Crystal, Symmetry, Case, experimental value, Method, Calculated min. direct gap [eV]
delafossite copper indium oxide, -, pressure: 6 GPa, -, HSEsol, 2.824
rock-salt MgSe, Fm-3m, -, "MgSe (zinc blende, F-43m): band gap 4.05 eV (300 K)", HSE06@PBE, 3.599
zincblende indium monophosphide, -, -, band gap 1.35 eV (cubic (-43m)), HSE06, 1.321
hexagonal lanthanum sesquioxide, "P-3m1, no. 164", pressure: 10 GPa, "La2O3 (C-form, Ia-3): optical gap 5.6 eV (film, onset of strong absorption, UV absorption edge)", PBEsol+D3(BJ), 3.832
antifluorite Li2Se, Fm-3m, +1% biaxial strain in the (001) plane, -, GLLB-SC, 5.766
cubic BaF2, Fm-3m, -, "smallest direct gap 11.0 eV (fluorite, single crystal, Γ15-Γ1 interband transition, above exciton peak, reflection spectra)", HSE06, 8.959
orthorhombic InBr (indium monobromide), "Cmcm, no. 63", -, "smallest direct gap 2.33 eV (2 K, polarised reflection)", GW (G₀W₀@PBE), 1.689
cubic boron monophosphide, -, -, "BP (F-43m): smallest direct gap 4.25 eV (film, photo- and electroreflectance)", MS2, 4.204